First-principles data

| Formula | Symmetry | System | lab value | Theory | Remark | Result |
|---|---|---|---|---|---|---|
| Nb2Ir2GaBi intermetallic | I-42d, tetragonal | using the Nb2Co2GaBi cell parameters | - | GGA-PBEsol | - | C13 284.0 GPa; C33 427.8 GPa; C44 87.90 GPa; ν_VRH 0.386; longitudinal acoustic velocity (polycrystalline average) 5.584 km/s; transverse elastic wave velocity in the polycrystal 2.404 km/s |
| SrPbF6 | R-3 | - | - | r²SCAN | - | bulk modulus K 52 GPa |
| tantalum phosphide TaP | Cmcm, orthorhombic | (001) in-plane biaxial strain of +2% | - | WC | - | spectral reflectance at 589 nm 49.66 %; real part of the complex refractive index at 589 nm 3.564; k at 589 nm 2.736; real part of the complex refractive index at 193 nm 2.211; k at 193 nm 2.749 |
| Hg4Zn3Se2Te5 | R3m, rhombohedral | +4.5% [1-100]/[0001] shear strain | - | r²SCAN | - | average nearest-neighbour interatomic distance 2.656 Å; minimum first-shell distance around Hg 2.652 Å; first-shell Hg bond distance (max.) 2.835 Å |
| Zn2Sn2SiO8 | C2/m, monoclinic | - | - | MACE-MPA-0 (machine-learned potential) | - | isotropic shear modulus μ (Hill approximation) 33.99 GPa; Hill-averaged Young's modulus 87.58 GPa; ν_VRH 0.288; longitudinal acoustic velocity (polycrystalline average) 4.745 km/s; transverse elastic wave velocity in the polycrystal 2.588 km/s; Debye temperature from elastic constants 363.7 K |
| chromium cadmium telluride CrCd3Te4 | P-43m, cubic | - | - | MACE-MPA-0 (machine-learned potential) | - | enthalpy of formation -0.3 eV atom⁻¹ |
| scandium telluride Sc2Te3 | Fddd, orthorhombic | pressurized to 1 GPa | Sc2Te3 (Fddd) at ambient pressure: volume 29.41 Å³/atom (298 K, diffraction) | r²SCAN | - | cell volume per atom 30 A^3/atom |
| pyrite-type SiN2 | - | - | - | r²SCAN | - | calculated minimum vertical band gap 6.353 eV |
| Mo5Co3Ni2 intermetallic | Cm, monoclinic | pressurized to 10 GPa | - | BLYP | - | D(E) averaged from about 0.2 eV below to about 0.2 eV above EF 1.087 states/eV per atom |
| CaYZn2Ga2 intermetallic | P-3m1, trigonal | - | - | MS1 | doubtful: it includes the strain energy of another functional's geometry | enthalpy of formation -0.5 eV atom⁻¹ |
| K2MnGeF6 | R-3, rhombohedral | (0001) in-plane biaxial strain of +2% | - | PET-OMat-S (machine-learned potential) | - | cell volume per atom 17 A^3/atom |
| Pd3Au2Al | Cmmm | -3% biaxial strain in the (001) plane | - | r²SCAN | - | D(E) averaged from about 0.4 eV below to about 0.4 eV above EF 0.302 states/eV per atom; strain energy per atom 8.741 meV per atom; average in-plane stress (tensile positive) -3.067 GPa |